YAl2 (yttrium dialuminide) (Fd-3m, No. 227) by DFT-LDA -> volume 19.1 Å³/atom
AgCo3 (P-6m2, No. 187) by PET-OMat-S (machine-learned potential) -> bulk modulus 151 GPa
Ba2CaOsO6 (Fm-3m), at 6 GPa by DFT (PBE) -> lattice constant a 8.307 Å, density 6.963 g/cm³, mean distance to the nearest neighbour 2.159 Å, shortest distance from Ca to its first shell of neighbours 2.227 Å, longest distance from Ca to its first shell of neighbours 2.227 Å, change in volume -4.678 %; vs observed: Ba2CaOsO6 (Fm-3m) at ambient pressure: a = 8.359 Å (diffraction)
hexagonal cadmium telluride by PBEsol+D3 -> volume 32.8 Å³/atom; vs observed: CdTe (F-43m): volume = 34.01 Å³/atom (diffraction)
ordered Cd0.5Hg0.25Zn0.25Se (Cm, No. 8), (001) plane strained biaxially by -2% by PET-OMat-S (machine-learned potential) -> volume 27.9 Å³/atom
Al2GaSb2As (Imm2, No. 44), +1.5% biaxial (001) strain at constant perpendicular cell length by CHGNet 0.3.0 (machine-learned potential) -> energy relative to the unstrained cell 2.680 meV/atom, mean in-plane stress, positive in tension 1.083 GPa
ScVPt2 (Amm2), on the lattice of ScTaPt2 by DFT (PBEsol) -> mean distance to the nearest neighbour 2.712 Å, mean distance from the V site to its 9 nearest neighbours 2.789 Å
antiferrodistortive strontium titanate by DFT (PBE) -> mean electron mass 0.61 m_e; vs observed: electron mass = 1.5 m_e (single crystal, quantum oscillations)